Calculated properties

As measured, Cd0.5Zn0.5Se (alloy, F-43m) has a band gap of 2.1 eV (experimental value quoted from Adachi's 2009 compilation). PBE0 predicts that ordered Cd0.5Zn0.5Se (P-4m2) has a calculated E_gap of 2.29 eV.

Measurements on unstrained PbSe (cubic, Fm-3m) find a band gap of 0.27 eV (300 K). WC gives B1 PbSe (-3% axial strain along [001] at fixed cross-section) (remark: doubtful: the gap is so narrow that the bands may be crossed or inverted) a calculated E_gap of 0.02 eV.

As measured, GaAl3N4 (alloy, P63mc) has a band gap of 5.2 eV (film, doped, 295 K, photoluminescence). PBEsol predicts that GaAl3N4 (P-4m2) (+1% uniaxial strain along [001]) has a calculated E_gap of 3.09 eV.

As measured, MgSe (F-43m) has a band gap of 4.05 eV (zinc blende, 300 K). HSE06@PBE gives zinc-blende MgSe (F-43m) a calculated E_gap of 3.56 eV.